Task: estimate the HSE06 result for the (100) surface of GeSi5 [Imm2] (3.9 Å film, hydrogen-capped).
Answer: calculated energy gap 2.92 eV

Q: What does PBE give for a neutral F interstitial in AgCrSe2 [R3m] (under +1% of biaxial strain in the (0001) plane, 28-atom cell)?
A: The net magnetic moment of the simulation cell (spin only) is 20 μ_B and the largest local spin magnetic moment μ_spin is 2.801 μ_B.

Q: What does r2SCAN+rVV10 give for wulfenite (MoPbO4) [No. 88]?
A: The E_form is -2.00 eV/atom.
As measured, it has a formation enthalpy of -1053 kJ/mol (298 K, Kubaschewski's thermochemical tables).

Q: What does PBE+D3 give for the (11-20) surface of CuPt-ordered Ga2PAs [R3m] (8.0 Å film)?
A: The calculated E_g (direct) is 1.523 eV.
In experiments on GaP0.5As0.5 (alloy, F-43m), the smallest direct gap is 2.04 eV (polycrystal, 1e+17 carriers per cm³, 300 K, electroreflectance).

Task: estimate the LDA result for the (11-20) surface of aluminum gallium magnesium oxide AlGaMgO4 [No. 160] (t_film = 4.7 Å).
Answer: ionization potential 6.72 eV

Q: What does r2SCAN give for the (0001) surface of hcp Ru [P63/mmc] (4.3 Å film)?
A: The electron work function is 5.03 eV.
Experimentally, it has a work function of 5.4 eV ((0001) face).

Task: estimate the PET-OMAD-S (machine-learned potential) result for a neutral Ba vacancy in BaAl4 [I4/mmm] (45-atom cell, Al-rich).
Answer: defect formation energy 1.85 eV

Task: estimate the PBE result for SiGe [No. 45].
Answer: DOS near E_F (about ±0.4 eV) 0.151 states/eV per atom and mixing enthalpy (reference states: Si and Ge, both in space group Ia-3) 26.63 meV per atom

Q: What does WC give for a (001) film of Zr-Ag compound Zr2Ag (thickness ≈ 12 Å, Hf substituted for the outermost Zr)?
A: The DOS near E_F (about ±0.2 eV) is 1.461 states/eV per atom.

Task: estimate the PW91 result for the (110) surface of lead tin telluride PbSnTe2 [No. 123] (t_film = 16.2 Å) (remark: doubtful: it includes the strain energy of another functional's geometry).
Answer: surface formation energy 0.06 J m⁻²

Q: What does PBEsol give for the yttrium indium aluminum oxide YIn3Al4O12 [No. 146] (remark: doubtful)?
A: The m_h* (harmonic average over directions) is 2.165 m₀.

Task: estimate the PBEsol result for the (001) surface of europium telluride EuTe [No. 225] (t_film = 9.6 Å).
Answer: largest local spin magnetic moment μ_spin 6.631 μ_B

Task: estimate the optB88-vdW result for neutral interstitial H in Mo2W2Ge3Si5 [No. 6] (cell size N_atoms = 24).
Answer: DOS near E_F (about ±0.4 eV) 0.182 states/eV per atom

Q: What does WC give for the (11-20) surface of FeNiSi4 [R-3m] (7.6 Å film) (remark: doubtful: it includes the strain energy of another functional's geometry)?
A: The surface formation energy is 1.79 J m⁻².

Task: estimate the PET-OMAD-S (machine-learned potential) result for the (100) surface of In2AlSb3 [I-4m2] (9.2 Å film).
Answer: surface formation energy 0.47 J m⁻²

Q: What does PBEsol give for the (110) surface of Lu-Ni-Zn-In compound LuNiZnIn [No. 216] (t_film = 9.1 Å) (remark: doubtful)?
A: The DOS near E_F (about ±0.2 eV) is 0.647 states/eV per atom.

Task: estimate the LDA result for a Cu(001) slab [No. 225] (t_film = 16.3 Å) (remark: doubtful: it includes the strain energy of another functional's geometry).
Answer: surface formation energy 1.92 J m⁻²
Experimentally, Cu (Fm-3m) has a mean surface energy of 1.72 J/m² (polycrystal).

Q: What does PET-OMAD-S (machine-learned potential) give for GaAl3As3Sb [Cm]?
A: The E_form is -0.32 eV/atom.

Q: What does MS2 give for Cd6S5Te [No. 1]?
A: The electron band mass is 0.13 m₀.

Task: estimate the PBE result for a hexagonal diamond Si(11-20) slab (5.7 Å thick hydrogen-passivated film).
Answer: ionization potential 5.23 eV

Task: estimate the r2SCAN result for Ga2NAs [No. 8].
Answer: unit cell dimension a 13.33 angstrom, cell length b 3.598 angstrom and c-axis lattice parameter 12.36 angstrom

Task: estimate the HSE06@PBE result for a sheet of NbOI2 [No. 5] (2 layers thick).
Answer: E_vac − E_CBM 3.89 eV

Q: What does PBEsol give for a neutral native C interstitial in tungsten molybdenum carbide WMoC2 [No. 25] (32-atom simulation cell, with respect to the elemental phases)?
A: The defect formation energy is 4.09 eV.

Task: estimate the SevenNet-l3i5 (machine-learned potential) result for B2 CoTi [No. 221].
Answer: E_form -0.44 eV/atom
As measured, it has a formation enthalpy of -82.6 kJ/mol (298 K, direct synthesis calorimetry).